| formula | space group | case | theory | result | experimental value |
|---|---|---|---|---|---|
| MoN | P63/mmc | -2% biaxial strain in the (0001) plane | PET-OMAD-S (machine-learned potential) | V/N 9.6 Å3/atom | unstrained MoN (P63mc): volume = 10.01 Å³/atom (diffraction) |
| ilmenite-type LiNbO₃ | - | biaxially strained by -1.2% in the (0001) plane | r2SCAN+D3(BJ) | E_strain 3.485 meV atom⁻¹; average in-plane stress (tensile positive) -4.243 GPa | - |